Computed values

formula	symmetry	case	method	remark	calculated band gap E_g [eV]	measured
Ta2O5 (tantalum(V) oxide)	Cmmm, #65	-	HSE06	-	3.61	Ta2O5 (phase not stated): band gap 4.2 eV (300 K)
Ga2AlAs3	Imm2	(100) surface, 8.1 Å film	HSE06@PBE	-	1.76	-
WMoP2As2	P1	-	SCAN	-	0.00	-
Al2PAs(11-20) slab	R3m, #160	7.9 Å thick film	PBEsol	-	1.15	-
Mo4Se5S3	Cm, #8	-	HSE06@PBE	-	1.35	-
chalcopyrite copper indium diselenide(110) slab	I-42d, #122	6.1 Å thick film	WC	-	0.69	bulk CuInSe2 (I-42d): band gap 1.06 eV (0 K)
LaSi2NbO8	I-4m2	-	HSEsol	-	3.88	-
AlCl3	C2/m	sheet, 3 layers	PBEsol+D3(BJ)	-	5.16	-
Ga8P6AsSb	Cm, #8	-	PBE+D3	-	0.42	-
titania(B)	-	(001) facet, 12.7 Å thick film	PBE	-	2.48	TiO2 (TiO2 (B), C2/m): band gap 3.0 eV (n-type)
rhombohedral bismuth triselenide	R-3m, #166	2D sheet, number of layers: 2	HSE06@PBE	-	0.84	Bi2Se3 (tetradymite-type layered, R-3m): optical gap 0.82 eV (few layers, film, 2 layers, optical absorption)
FeB-type TiSi	Pnma	(100) surface, 6.5 Å film	r²SCAN	doubtful: the gap is so narrow that the bands may be crossed or inverted	0.04	bulk TiSi (Pnma): band gap 0 eV (metallic, no gap)